{"formula": "TlGaTe2", "sg": "I4/mcm", "case": "(100) surface, 8.4 Å film", "measured": "bulk TlGaTe2 (I4/mcm): band gap = 0.84 eV (thermal gap from electrical transport)", "xc": "HSE06@PBE", "calculated bandgap [eV]": 1.3}
{"formula": "MgO2Zn", "sg": "Cmmm, orthorhombic", "measured": "MgO2Zn (alloy, P63mc): band gap = 4.5 eV (film)", "xc": "rSCAN", "calculated E_g (direct) [eV]": 2.637}
{"formula": "CdI2-type hafnium diselenide", "case": "sheet, 3L", "xc": "LDA", "CBM depth below vacuum [eV]": 5.4}
{"formula": "AsS3Tl3", "sg": "R3m, rhombohedral", "measured": "density = 7.04 g/cm³ (ellisite, X-ray density, X-ray diffraction), a = 9.571, c = 6.989 Å (single crystal, single-crystal diffraction)", "xc": "PBEsol", "theoretical density [g/cm3]": 7.284, "average nearest-neighbor distance [Å]": 2.587, "cell length a [Å]": 9.434, "c-axis length [Å]": 6.959, "average S nearest-neighbor distance [Å]": 2.274}
{"formula": "As3GaIn3P", "sg": "Pm, monoclinic", "xc": "PBE", "ΔE_f [eV/atom]": -0.3}
{"formula": "PtSe4Sn", "sg": "P2/c, monoclinic", "case": "sheet, 2L", "xc": "HSE06", "calculated bandgap [eV]": 1.6}
{"formula": "SeSn3Te2(10-10) surface", "sg": "P-3m1, trigonal", "case": "11.4 Å thin film", "xc": "PBEsol", "ionization potential [eV]": 4.3}
{"formula": "ilmenite-type lithium niobate", "measured": "LiNbO3 (trigonal, R3c): band gap = 4.0 eV", "xc": "PBE", "calculated largest spacing between adjacent energy levels near the Fermi level [eV]": 3.925, "calculated HOMO-LUMO gap [eV]": 3.925}
{"formula": "HfSe4Zr", "sg": "P-3m1, trigonal", "case": "S dopant on a Se site (SSe) (site 4 of 4), 1/24 substitution", "xc": "PBE+D3(BJ)", "substitutional energy [eV]": -0.5}
{"formula": "TiGeSi", "sg": "C2/c", "case": "(001) surface, 4.4 Å film", "xc": "PBE", "average nearest-neighbor distance [Å]": 2.532, "height difference between the highest and lowest nuclei in the film [Å]": 2.453, "shortest interatomic distance d_min [Å]": 2.418}
{"formula": "3R-molybdenum ditelluride", "case": "sheet, 3L", "measured": "MoTe2 (P63/mmc): electron affinity = 4.14 eV (film, 5.6 nm, UPS valence edge combined with the Tauc gap)", "xc": "PW91", "remark": "doubtful", "CBM depth below vacuum [eV]": 3.9}
{"formula": "rock salt tantalum carbide(110) surface", "sg": "Fm-3m, cubic", "case": "11.1 Å thin film", "xc": "PBE", "average nearest-neighbor distance [Å]": 2.187, "height difference between the highest and lowest nuclei in the film [Å]": 9.530, "shortest interatomic distance d_min [Å]": 2.104}
{"formula": "MoGeSi", "sg": "Pmn21", "case": "(100) surface, 6.8 Å film", "xc": "PBE", "average nearest-neighbor distance [Å]": 2.519, "height difference between the highest and lowest nuclei in the film [Å]": 5.355, "shortest interatomic distance d_min [Å]": 2.461}
{"formula": "AlGaN5Sc3", "sg": "Imm2, orthorhombic", "xc": "HSE06+D3(BJ)-ATM", "remark": "doubtful: it includes the strain energy of another functional's geometry", "mixing enthalpy with respect to Immm Sc3Al2N5 and Immm Sc3Ga2N5 [meV per atom]": 3.737}
{"formula": "CoNi4Si4Ti3", "sg": "Pm, monoclinic", "case": "neutral Ni vacancy (VNi) (site 3 of 4), 24-site supercell", "xc": "PBEsol", "DOS near E_F (about ±0.4 eV) [states/eV per atom]": 0.742}
{"formula": "WP", "sg": "P-6m2", "xc": "LDA", "remark": "doubtful: it includes the strain energy of another functional's geometry", "ΔE_f [eV/atom]": -0.5}
{"formula": "STeZn2(11-20) surface", "sg": "R3m, rhombohedral", "case": "4.0 Å thin film", "xc": "PBEsol", "surface energy σ [J m-2]": 0.2}
{"formula": "HgMgS4Zn2", "sg": "Pm, monoclinic", "xc": "HSE06@PBE", "calculated bandgap [eV]": 2.2}
{"formula": "Ga4SSe2Te", "sg": "P3m1, trigonal", "case": "neutral Te on the S site (TeS), 32-atom host supercell, chemical potentials taken from the elemental phases", "xc": "PBE+D3(BJ)", "ΔE_f [eV]": 0.8}
{"formula": "GeSb2Se4", "case": "sheet", "xc": "LDA", "remark": "doubtful", "electron work function [eV]": 5.1}
{"formula": "PtPdSi2", "sg": "Pmn21", "case": "(100) surface, 5.3 Å film", "xc": "PBE", "DOS near E_F (about ±0.2 eV) [states/eV per atom]": 0.393}
{"formula": "Al7Cu", "sg": "P2/m, monoclinic", "xc": "PBE", "DOS near E_F (about ±0.4 eV) [states/eV per atom]": 0.388}
{"formula": "C2PbSi", "sg": "P3m1, trigonal", "xc": "PBE", "cell length a [Å]": 3.407, "c-axis length [Å]": 5.710, "theoretical density [g/cm3]": 7.503, "average nearest-neighbor distance [Å]": 1.987, "mean bond length at the Si site for 4-fold coordination [Å]": 1.996}
{"formula": "Al4GaP5", "sg": "Imm2, orthorhombic", "case": "neutral P vacancy (VP) (next to 3 Al and 1 Ga), 30-atom host supercell, chemical potentials taken from the elemental phases", "xc": "PET-OMat-S (machine-learned potential)", "ΔE_f [eV]": 3.7}
{"formula": "bismuth oxyselenide (Bi2O2Se)", "sg": "I4/mmm, tetragonal", "case": "(101) facet, 7.4 Å thin film", "measured": "Bi2O2Se (I4/mmm): ionisation energy = 5.1 eV (n-type, valence band level)", "xc": "PBEsol", "ionization potential [eV]": 4.8}
{"formula": "Bi2Sb4Te9", "sg": "C2/m", "case": "sheet, 2 layers", "xc": "PBEsol+D3", "ionization potential [eV]": 4.7}
{"formula": "chalcopyrite copper gallium diselenide", "case": "neutral Se interstitial (Se_i), 32-site supercell", "measured": "undoped CuGaSe2 (chalcopyrite, I-42d): band gap = 1.63 eV (298 K)", "xc": "PBE", "calculated largest spacing between adjacent energy levels near the Fermi level [eV]": 0.253, "calculated HOMO-LUMO gap [eV]": 0.253}
{"formula": "CdSnTe3", "sg": "R3m", "case": "(11-20) surface, 6.5 Å film", "xc": "PBE", "average nearest-neighbor distance [Å]": 2.796, "height difference between the highest and lowest nuclei in the film [Å]": 5.434, "shortest interatomic distance d_min [Å]": 2.660}
{"formula": "KO6Sn2Ti", "sg": "Amm2, orthorhombic", "xc": "LDA", "DOS near E_F (about ±0.4 eV) [states/eV per atom]": 0.179}
{"formula": "CdZn3O4", "sg": "P3m1", "case": "neutral O vacancy (site 1 of 4), 32-atom cell, from the pure elements", "xc": "LDA", "remark": "doubtful: it includes the strain energy of another functional's geometry", "ΔE_f [eV]": 4.8}
{"formula": "BIn2PSb2(11-20) surface", "sg": "P3m1, trigonal", "case": "6.3 Å thin film", "xc": "PBE", "average nearest-neighbor distance [Å]": 2.356, "height difference between the highest and lowest nuclei in the film [Å]": 4.907, "shortest interatomic distance d_min [Å]": 1.712}
{"formula": "AlHgInSe4", "sg": "C2, monoclinic", "xc": "PET-OMAD-S (machine-learned potential)", "V/N [A^3/atom]": 27}